How well do first-principles methods describe BaAgBi (P63/mmc)?

Debye temperature
- calculated, MACE-MPA-0 (machine-learned potential): 165.3 K
- calculated, WC: 189.8 K
- calculated, DFT (PBE): 172.3 K
- calculated, PET-OMAD-S (machine-learned potential): 176.4 K
- calculated, RPBE: 173.1 K
- calculated, r2SCAN meta-GGA: 184.4 K
- calculated, r2SCAN+rVV10: 191 K
- calculated, PET-MAD-S 1.6 (machine-learned potential): 185.1 K
- calculated, DFT (PBEsol): 184.6 K
- experiment: 173 K (single crystal, calorimetric, low-temperature Cp/T fit with T^3 and T^5 terms)